First-principles data

[DFT (r2SCAN)] Pt2SeTe3 (Pm): unit-cell parameter a = 5.531 Å, lattice parameter b = 3.974 Å, c-axis lattice parameter = 6.869 Å, ρ_calc = 9.370 g/cm3, mean nearest-neighbour (NN) spacing = 2.631 Å, conventional unit cell angle β = 90.37 degrees
[DFT (PBE)] Mn2AuZn (P4/mmm, #123), uniaxially strained by -2.25% along [001]: unit-cell parameter a = 3.263 Å, c-axis lattice parameter = 5.681 Å, ρ_calc = 10.22 g/cm3, mean nearest-neighbour (NN) spacing = 2.693 Å, shortest Mn–neighbor distance in the first coordination shell = 2.677 Å, distance from manganese to the furthest atom in its first coordination sphere = 3.263 Å
[DFT (PBE)] HfZrTi2S8 (Cmm2, #35), under biaxial strain of -1% in the (001) plane: unit-cell parameter a = 8.410 Å, lattice parameter b = 8.420 Å, c-axis lattice parameter = 7.202 Å, ρ_calc = 4.050 g/cm3, mean nearest-neighbour (NN) spacing = 2.397 Å, shortest S–neighbor distance in the first coordination shell = 2.335 Å
[PBE+D3(BJ)] NbW2MoS8 (P-6m2): unit-cell parameter a = 3.187 Å, c-axis lattice parameter = 24.04 Å, ρ_calc = 6.385 g/cm3, mean nearest-neighbour (NN) spacing = 2.419 Å
[PBE+D3(BJ)] Ta2Mo2S5Se3 (Pm, #6), under biaxial strain of +0.5% in the (001) plane: unit-cell parameter a = 5.701 Å, lattice parameter b = 3.294 Å, c-axis lattice parameter = 12.23 Å, ρ_calc = 6.876 g/cm3, mean nearest-neighbour (NN) spacing = 2.458 Å, shortest Mo–neighbor distance in the first coordination shell = 2.418 Å
[DFT (r2SCAN)] NbTi2TaC4 (Pmmm, #47), external pressure of 16 GPa: unit-cell parameter a = 3.162 Å, lattice parameter b = 4.554 Å, c-axis lattice parameter = 5.814 Å, ρ_calc = 8.283 g/cm3, mean nearest-neighbour (NN) spacing = 2.134 Å, average nearest-neighbor distance at the 12-coordinate C site = 2.541 Å
[DFT (PBEsol)] GeSi3O8 (C2/m, #12), under biaxial strain of +1% in the (001) plane: unit-cell parameter a = 8.577 Å, lattice parameter b = 5.522 Å, c-axis lattice parameter = 4.218 Å, ρ_calc = 4.735 g/cm3, mean nearest-neighbour (NN) spacing = 1.788 Å, shortest O–neighbor distance in the first coordination shell = 1.772 Å
[PBE+U] FeNi3Si2O8 (Pmc2_1, #26): unit-cell parameter a = 6.045 Å, lattice parameter b = 4.778 Å, c-axis lattice parameter = 10.36 Å
[DFT (PBE)] copper: unit-cell parameter a = 3.633 Å, ρ_calc = 8.805 g/cm3, mean nearest-neighbour (NN) spacing = 2.569 Å; vs measured: a = 3.61 Å (fcc, 298 K), density = 8.96 g/cm³ (fc cubic, 293 K)
[DFT (PBE)] HfZr2Nb2O10 (R-3m), -2% biaxial strain in the (0001) plane: unit-cell parameter a = 3.505 Å, c-axis lattice parameter = 45.18 Å, ρ_calc = 7.324 g/cm3, mean nearest-neighbour (NN) spacing = 2.165 Å, shortest O–neighbor distance in the first coordination shell = 2.153 Å, distance from oxygen to the furthest atom in its first coordination sphere = 2.509 Å
[DFT (PBEsol)] Ga2AlInAs3Sb (Pmm2, #25), under biaxial strain of -3% in the (010) plane: unit-cell parameter a = 4.018 Å, lattice parameter b = 8.531 Å, c-axis lattice parameter = 5.702 Å, ρ_calc = 5.334 g/cm3, mean nearest-neighbour (NN) spacing = 2.484 Å, shortest Al–neighbor distance in the first coordination shell = 2.439 Å
[PBE+D3(BJ)] antimony telluride (R-3m, #166), external pressure of 2 GPa: unit-cell parameter a = 4.220 Å, c-axis lattice parameter = 29.33 Å, ρ_calc = 6.897 g/cm3, mean nearest-neighbour (NN) spacing = 3.011 Å, shortest Sb–neighbor distance in the first coordination shell = 2.984 Å, distance from antimony to the furthest atom in its first coordination sphere = 3.116 Å; vs measured: Sb2Te3 (R-3m) at ambient pressure: density = 6.29 g/cm³ (solid at its melting point); Sb2Te3 (rhombohedral tetradymite, R-3m) at ambient pressure: a = 4.256, c = 30.363 Å (300 K, hexagonal setting, powder XRD)
[PBE+D3(BJ)] W2TiReS8 (P3m1, #156), uniaxially strained by +2% along [11-20]: unit-cell parameter a = 3.196 Å, c-axis lattice parameter = 23.65 Å, ρ_calc = 6.724 g/cm3, mean nearest-neighbour (NN) spacing = 2.398 Å, shortest Ti–neighbor distance in the first coordination shell = 2.392 Å, distance from titanium to the furthest atom in its first coordination sphere = 2.417 Å
[PBE+U] CsK2Ni2F7 (I4/mmm, #139): unit-cell parameter a = 4.150 Å, c-axis lattice parameter = 21.68 Å
[DFT (PBEsol)] InGaO3 (Cm, #8), uniaxially strained by -0.8% along [001]: unit-cell parameter a = 12.28 Å, lattice parameter b = 3.180 Å, c-axis lattice parameter = 6.372 Å, ρ_calc = 6.458 g/cm3, mean nearest-neighbour (NN) spacing = 1.952 Å, shortest O–neighbor distance in the first coordination shell = 1.875 Å
[PBE+D3(BJ)] Ba2PbSnF8 (P4mm, #99): unit-cell parameter a = 4.483 Å, c-axis lattice parameter = 10.54 Å, ρ_calc = 5.901 g/cm3, mean nearest-neighbour (NN) spacing = 2.366 Å
[DFT (PBE)] InGaSe2 (I222, #23), under biaxial strain of +1% in the (001) plane: unit-cell parameter a = 6.684 Å, lattice parameter b = 8.074 Å, c-axis lattice parameter = 8.021 Å, ρ_calc = 5.255 g/cm3, mean nearest-neighbour (NN) spacing = 2.711 Å, shortest In–neighbor distance in the first coordination shell = 2.645 Å
[rev-vdW-DF2] boron phosphide (P6_3/mmc, #194), external pressure of 3 GPa: unit-cell parameter a = 3.193 Å, c-axis lattice parameter = 6.649 Å, ρ_calc = 2.364 g/cm3, mean nearest-neighbour (NN) spacing = 1.844 Å, average nearest-neighbor distance at the 3-coordinate P site = 1.844 Å; vs measured: BP (cubic, F-43m) at ambient pressure: density = 2.9 g/cm³ (298 K)
[PBE+U] AuFeHf2F11 (C2/m, #12): unit-cell parameter a = 9.465 Å, lattice parameter b = 7.001 Å, c-axis lattice parameter = 7.813 Å, conventional unit cell angle β = 116.0 degrees
[DFT (PBE)] LuAP (C2/m, #12): unit-cell parameter a = 11.32 Å, lattice parameter b = 3.142 Å, c-axis lattice parameter = 6.817 Å, ρ_calc = 7.087 g/cm3, mean nearest-neighbour (NN) spacing = 1.966 Å, conventional unit cell angle β = 104.9 degrees; vs measured: LuAlO3 (perovskite, Pnma): density = 8.34 g/cm³ (single crystal)
[DFT (PBE)] A15 Ta3Si (Pm-3n, #223): unit-cell parameter a = 5.126 Å, ρ_calc = 14.08 g/cm3, mean nearest-neighbour (NN) spacing = 2.639 Å, shortest Ta–neighbor distance in the first coordination shell = 2.563 Å, distance from tantalum to the furthest atom in its first coordination sphere = 3.139 Å; vs measured: Ta3Si (PTi3 type, P42/n): density = 14.11 g/cm³
[DFT (PBEsol)] Hf2ZrMoN4 (P3m1, #156), under biaxial strain of -1% in the (0001) plane: unit-cell parameter a = 3.010 Å, c-axis lattice parameter = 11.47 Å, ρ_calc = 11.07 g/cm3, mean nearest-neighbour (NN) spacing = 2.233 Å, shortest Mo–neighbor distance in the first coordination shell = 2.194 Å, distance from molybdenum to the furthest atom in its first coordination sphere = 2.231 Å
[DFT (r2SCAN)] BaTeF6 (Fdd2, #43), uniaxially strained by -2% along [010]: unit-cell parameter a = 15.11 Å, lattice parameter b = 14.90 Å, c-axis lattice parameter = 8.983 Å, ρ_calc = 4.980 g/cm3, mean nearest-neighbour (NN) spacing = 2.110 Å, shortest Ba–neighbor distance in the first coordination shell = 2.554 Å; vs measured: BaTeF6 (Fdd2): a = 15.059, b = 15.206, c = 9.005 Å (diffraction, on the paper's own axes)
[DFT (r2SCAN)] YHg (Pm-3m, #221): unit-cell parameter a = 3.706 Å, ρ_calc = 9.442 g/cm3, mean nearest-neighbour (NN) spacing = 3.210 Å, shortest Y–neighbor distance in the first coordination shell = 3.210 Å, distance from yttrium to the furthest atom in its first coordination sphere = 3.210 Å; vs measured: a = 3.68 Å (diffraction)
[DFT (LDA)] PbGeBi2 (R3m): unit-cell parameter a = 4.082 Å, c-axis lattice parameter = 23.78 Å, ρ_calc = 10.13 g/cm3, mean nearest-neighbour (NN) spacing = 3.003 Å
[DFT (PBE)] NbVW2 (P2/m, #10), uniaxially strained by +1.2% along [010]: unit-cell parameter a = 2.743 Å, lattice parameter b = 4.520 Å, c-axis lattice parameter = 5.226 Å, ρ_calc = 13.31 g/cm3, mean nearest-neighbour (NN) spacing = 2.712 Å, shortest W–neighbor distance in the first coordination shell = 2.691 Å
[PBE+D3(BJ)] Al4Se3Te3 (P2/m, #10), under biaxial strain of +0.75% in the (001) plane: unit-cell parameter a = 6.660 Å, lattice parameter b = 3.850 Å, c-axis lattice parameter = 9.515 Å, ρ_calc = 5.056 g/cm3, mean nearest-neighbour (NN) spacing = 2.595 Å, shortest Te–neighbor distance in the first coordination shell = 2.650 Å
[DFT (PBEsol)] ZrVC2 (P4/mmm), -1.5% biaxial strain in the (001) plane: unit-cell parameter a = 3.097 Å, c-axis lattice parameter = 4.403 Å, ρ_calc = 6.536 g/cm3, mean nearest-neighbour (NN) spacing = 2.190 Å, shortest V–neighbor distance in the first coordination shell = 2.190 Å, distance from vanadium to the furthest atom in its first coordination sphere = 2.202 Å
[DFT (PBEsol)] 10H-silicon carbide (P3m1, #156), under biaxial strain of +2.4% in the (0001) plane: unit-cell parameter a = 3.152 Å, c-axis lattice parameter = 25.06 Å, ρ_calc = 3.087 g/cm3, mean nearest-neighbour (NN) spacing = 1.895 Å, shortest C–neighbor distance in the first coordination shell = 1.892 Å, distance from carbon to the furthest atom in its first coordination sphere = 1.921 Å; vs measured: unstrained SiC (10H, P3m1): a = 3.08, c = 25.18 Å; unstrained SiC (phase not stated): density = 3.2 g/cm³ (fibre)
[PBE+U] Gd2NdAl12 (Immm, #71): unit-cell parameter a = 4.245 Å, lattice parameter b = 11.45 Å, c-axis lattice parameter = 12.59 Å
[DFT (PBE)] Sn2PbSi5 (Pm, #6), under biaxial strain of +1.2% in the (001) plane: unit-cell parameter a = 6.049 Å, lattice parameter b = 4.252 Å, c-axis lattice parameter = 8.333 Å, ρ_calc = 4.533 g/cm3, mean nearest-neighbour (NN) spacing = 2.475 Å, shortest Pb–neighbor distance in the first coordination shell = 2.675 Å
[DFT (PBEsol)] PZT 50/50 (P4/mmm, #123): unit-cell parameter a = 5.685 Å, c-axis lattice parameter = 4.060 Å, ρ_calc = 8.220 g/cm3, mean nearest-neighbour (NN) spacing = 2.149 Å, shortest Pb–neighbor distance in the first coordination shell = 2.842 Å, distance from lead to the furthest atom in its first coordination sphere = 2.858 Å